DFT results

With HSE06, we obtain for Cs2InSe2I [I-4m2] a calculated least direct gap of 2.33 eV and a calculated band gap with spin-orbit coupling of 2.20 eV.

Calculations on Cs2CdSnTe4 [C2/c] with HSE06 yield a calculated least direct gap of 1.42 eV, a density of 4.66 g/cm³ and an energy above competing phases of -5 meV/atom.

With HSE06, we obtain for AgGaGe2P4 [I-4] a calculated least direct gap of 1.22 eV and a calculated band gap with spin-orbit coupling of 1.16 eV.

With HSE06, we obtain for Ga13Sb8P5 [I-4] a calculated least direct gap of 1.26 eV.

Calculations on InPCl8 [I-4] with HSE06 yield a calculated least direct gap of 4.60 eV.

Calculations on SrAlGeO3(BO3) [P-3] with HSE06 yield a calculated least direct gap of 5.66 eV.

Calculations on AgP3 [I-42d] with HSE06 yield a calculated least direct gap of 1.22 eV.

Calculations on rock-salt zinc oxide [Fm-3m] with r²SCAN yield a calculated least direct gap of 2.98 eV. Experiment gives ZnO (P63mc) a band gap of 3.2 eV (bulk).

Calculations on Sn5PoTe4 [R3m] with HSE06 yield a calculated least direct gap of 0.27 eV.

Calculations on Mg3IrO6 [R-3] with HSE06 yield a calculated least direct gap of 1.94 eV.

Calculations on MgIn3GeP5 [C222_1] with HSE06 yield a calculated least direct gap of 1.80 eV, a calculated band gap with spin-orbit coupling of 1.77 eV, a density of 4.09 g/cm³ and an energy above competing phases of 12 meV/atom.

With HSE06, we obtain for Cs4HgGa2GeTe8 [Cc] a calculated least direct gap of 0.92 eV and a calculated band gap with spin-orbit coupling of 0.80 eV.

With r2SCANh, we obtain for Ag2PtO3 [Cm] a calculated least direct gap of 1.88 eV, a density of 9.40 g/cm³ and an energy above competing phases of 21 meV/atom.

Calculations on Ge6Sb3As [Pm] with r2SCAN+rVV10 yield a calculated least direct gap of 0.89 eV.

Calculations on Ga2Se5 [I4/m] with r2SCANh yield a calculated least direct gap of 2.44 eV, a calculated band gap with spin-orbit coupling of 2.38 eV, a density of 5.02 g/cm³ and an energy above competing phases of 57 meV/atom.

With HSE06, we obtain for Ga2GeO5 [Pbcm] a calculated least direct gap of 4.45 eV.

With HSE06, we obtain for CaFe3Ti4O12 [R3] a calculated least direct gap of 2.22 eV, a density of 4.75 g/cm³ and an energy above competing phases of 31 meV/atom.

With HSE06, we obtain for Ge2W2Mo3N4Te6S2 [P3] a calculated least direct gap of 1.55 eV, a calculated band gap with spin-orbit coupling of 1.36 eV, a density of 6.82 g/cm³ and an energy above competing phases of 10 meV/atom.

With HSE06, we obtain for Cd2Si3Se4S4 [P-4] a calculated least direct gap of 3.42 eV.

Calculations on alpha-zinc metaphosphate with HSE06 yield a calculated least direct gap of 7.07 eV, a density of 3.55 g/cm³ and an energy above competing phases of 10 meV/atom. In experiments on ZnP2O6 (amorphous), the density is 2.88 g/cm³ (melt-quenched glass).

Calculations on Ag3NOF8 [P4/n] with HSE06 yield a calculated least direct gap of 1.52 eV.

With r2SCANh, we obtain for Mn3Ti2SnO12 [Cmm2] a calculated least direct gap of 1.87 eV, a density of 5.28 g/cm³ and an energy above competing phases of 43 meV/atom.

With r²SCAN, we obtain for LaMg2NbN4 [Pmn2_1] a calculated least direct gap of 3.07 eV.

With HSE06, we obtain for SiBCP [P3m1] a calculated least direct gap of 3.44 eV and a density of 3.05 g/cm³.

With HSE06, we obtain for CsTa3O8 [R-3c] a calculated least direct gap of 4.95 eV, a calculated band gap with spin-orbit coupling of 4.80 eV, a density of 5.73 g/cm³ and an energy above competing phases of 56 meV/atom.

Calculations on Ba7SrCaSi12O15(CN2)6N8 [P1] with PBE0 yield a calculated least direct gap of 5.68 eV, a calculated band gap with spin-orbit coupling of 5.60 eV, a density of 3.53 g/cm³ and an energy above competing phases of 26 meV/atom.

Calculations on Lu2Si2O7 [P21/c] with HSE06 yield a calculated least direct gap of 6.67 eV, a calculated band gap with spin-orbit coupling of 6.65 eV, a density of 6.26 g/cm³ and an energy above competing phases of -15 meV/atom. Experimentally, Lu2Si2O7 (C2/m) has an optical gap of 7.15 eV (10 K, exciton peak in synchrotron VUV luminescence excitation). Experimentally, Lu2Si2O7 (thortveitite type, monoclinic, C2/m) has a density of 6.23 g/cm³.

Calculations on YTa2O5N [Pc] with HSEsol yield a calculated least direct gap of 4.16 eV, a density of 8.40 g/cm³ and an energy above competing phases of 58 meV/atom.

Calculations on CdI2-type cobalt dioxide with r²SCAN yield a calculated least direct gap of 0.30 eV.

Calculations on Ho6ReO12 [P2_1/c] with HSE06 (remark: 4f levels left out) yield a calculated least direct gap of 2.20 eV.

With HSE06, we obtain for BP [P63/mmc] a calculated least direct gap of 1.29 eV. In the lab, BP (F-43m) shows a smallest direct gap of 4.25 eV (film, photo- and electroreflectance).

Calculations on TiFeRhAl [F-43m] with HSE06 yield a calculated least direct gap of 1.29 eV.